First-principles data

r2SCANh run on La2MgTiO6 (P2_1/c, no. 14) finished: computed smallest valence-to-conduction band separation at the same k-point = 4.64 eV, computed band gap including spin-orbit coupling = 4.63 eV, D_calc = 6.11 g/cm3, energy relative to the most stable decomposition products = -32 meV atom⁻¹
HSE06 run on TbBiV2O8 (I-4m2, no. 119) (remark: 4f levels left out) finished: computed smallest valence-to-conduction band separation at the same k-point = 4.54 eV; vs experiment: TbBiV2O8 (alloy, I41/amd): band gap = 2.62 eV (diffuse reflectance)
HSE06 run on Ca2SnO4 (Pbam, no. 55) finished: computed smallest valence-to-conduction band separation at the same k-point = 4.56 eV, computed band gap including spin-orbit coupling = 4.49 eV; vs experiment: band gap = 5.05 eV
HSE06 run on LaP2 (Cc, no. 9) finished: computed smallest valence-to-conduction band separation at the same k-point = 1.31 eV